HSE06 run on Ga3Pt4Ba2Sb in C222, No. 21, point defect V(Ga)^{0} (4-fold site), simulation box of 30 atoms finished: density of states within about 0.4 eV of the Fermi level = 0.365 states/eV per atom
r2SCAN run on Ca3LaPt2Si2 in Pm finished: density of states within about 0.4 eV of the Fermi level = 0.553 states/eV per atom, shear modulus (Hill average) = 22.23 GPa, Young's modulus (Hill average) = 59.29 GPa, highest zone-centre vibration of the computed cell = 329.2 cm⁻¹, energy of mixing from Ca2PtSi and La2PtSi in the P21/m structure = 5.494 meV/atom, Poisson's ratio (Hill average) = 0.333
r2SCAN run on YAgSeTe in Cmm2, neutral Ag vacancy, 32-atom cell, from the pure elements finished: formation energy = 0.71 eV
DD-r2SCANH run on Sn2CaO4 in Imma, No. 74, point defect As(Sn) (2-fold site), dopant: As, 8.33% finished: calculated widest gap near the Fermi level = 2.587 eV, calculated gap between filled and empty levels = 2.587 eV, net spin moment of the cell = 1 μB, largest spin moment on one atom = 0.207 μB
r2SCAN+rVV10 run on AlPd12Mg3 in P4/mmm, No. 123, point defect Mg(Pd)^{0} (site 5 of 5), simulation box of 32 atoms finished: density of states within about 0.4 eV of the Fermi level = 0.670 states/eV per atom
HSE06 run on InCuY4 in P2_1/m, No. 11, point defect Sr(Y) (12-fold site), sublattice concentration 1/16 finished: density of states within about 0.4 eV of the Fermi level = 0.629 states/eV per atom
r2SCAN run on AlInPAs in P1, No. 1, point defect V(P)^{0} (next to 3 Al and 1 In), simulation box of 32 atoms finished: mean outward shift of the defect site's first shell of neighbours = -0.087 Å, largest shift of a host atom = 0.570 Å
PET-OMat-S+D3(BJ) (machine-learned potential) run on AgCuSc2Ba2Se6 in Pm, No. 6 finished: volume = 24.8 Å³ per atom
BEEF-vdW run on CuSc4YS8 in R3m, No. 160, point defect P(S) (next to 1 Cu and 3 Sc), sublattice concentration 1/16 (remark: doubtful: it includes the strain energy of another functional's geometry) finished: substitution energy = 2.65 eV
HSE06 run on Ti5NbO12 in C2/m, No. 12, point defect V(O)^{0} (site 4 of 5), relative to the pure elements, supercell of 36 atoms (remark: doubtful: it includes the strain energy of another functional's geometry) finished: formation energy = 5.44 eV
GW (G₀W₀@PBEsol) run on Ti2HfMgO7 in C2, No. 5, point defect V(O)^{0} (site 3 of 4), simulation box of 33 atoms finished: calculated widest gap near the Fermi level = 2.941 eV, calculated gap between filled and empty levels = 2.862 eV
PBEsol run on BiSc2La2Sb(1 0 0) surface in I4mm, No. 107, 4.5-Å-thick slab finished: density of states within about 0.2 eV of the Fermi level = 1.930 states/eV per atom
MACE-MPA-0 (machine-learned potential) run on Ni5Co5Fe2 in C2/m, No. 12, point defect Fe(Ni)^{0} (next to 5 Co, 3 Fe and 4 Ni), relative to the pure elements, supercell of 36 atoms finished: formation energy = 0.17 eV
PBEsol run on MgLaAg2 in P63/mmc, (11-20) surface, 9.6 Å film finished: surface energy = 0.96 J/m²
PBEsol run on BiScS2(0 1 0) surface in C2/c, No. 15, 7.3-Å-thick slab (remark: doubtful) finished: density of states within about 0.4 eV of the Fermi level = 0.188 states/eV per atom
HSE06 run on Co2PtTe6 in P-31m, (10-10) surface, 11.6 Å film finished: density of states within about 0.2 eV of the Fermi level = 0.368 states/eV per atom
HSE06 run on Pb3Cd5S6Te2 in Cm, As substituting for S (site 2 of 6), 1 in 12 (remark: doubtful: it includes the strain energy of another functional's geometry) finished: substitution energy = 2.14 eV
optB88-vdW run on SnHgBaS4 in Ama2, No. 40, point defect Bi(Sn), sublattice concentration 1/4 finished: net spin moment of the cell = 0.993 μB, largest spin moment on one atom = 0.185 μB
BEEF-vdW run on Zr5C4O in C2/m, No. 12 finished: density of states within about 0.4 eV of the Fermi level = 0.303 states/eV per atom
r2SCAN run on In5Te6 in C2/m, No. 12, point defect C(i)^{0}, simulation box of 33 atoms finished: density of states within about 0.4 eV of the Fermi level = 0.256 states/eV per atom
LDA run on Ga2In4P5As in Cm, No. 8, point defect Ge(P) (site 2 of 5), sublattice concentration 1/15 (remark: doubtful: it includes the strain energy of another functional's geometry) finished: substitution energy = 1.45 eV
PBEsol run on Ge8SSe6Te in P1, No. 1, point defect P(Se) (site 3 of 6), sublattice concentration 1/12 finished: lattice constant a = 3.886 Å, lattice constant b = 7.015 Å, lattice constant c = 13.46 Å, mean distance from the doped site to its 6 nearest neighbours = 2.635 Å, change in volume per atom = -1.921 %
HSE06 run on SrCaAg2As2 in P-3m1, (11-20) surface, 11.1 Å film finished: calculated band gap = 0.52 eV
MACE-MPA-0+D3(BJ) (machine-learned potential) run on SrBiO3 in R3 finished: volume = 16.6 Å³ per atom; vs measured: SrBiO3 (P21/c): volume 15.38 Å³/atom (diffraction)
PBEsol run on Al3Cu2Rh in P4/mmm, No. 123 finished: formation energy = -0.50 eV per atom
r2SCAN run on Cu4ScP2 in P4_2/mnm, No. 136, point defect V(Sc)^{0}, simulation box of 28 atoms finished: density of states within about 0.4 eV of the Fermi level = 0.241 states/eV per atom
HISS run on In4P2AsSb(11-20) surface in P3m1, No. 156, 4.3-Å-thick slab finished: electron affinity = 3.41 eV
r2SCAN run on BaPb4Te2S3 in Imm2 finished: formation energy = -0.89 eV per atom
PET-OMat-S (machine-learned potential) run on TaCrAlC in P63mc finished: bulk modulus = 159 GPa
M06-SX run on In8P5Sb3 in Pm, No. 6 finished: calculated gap between filled and empty levels = 0.080 eV
LDA+U run on CmO2(1 1 0) surface in Fm-3m, No. 225, 9.5-Å-thick slab finished: largest spin moment on one atom = 6.080 μB
r2SCAN+SOC run on TaZr2C2N(11-20) surface in P3m1, No. 156, 8.1-Å-thick slab finished: work function = 3.05 eV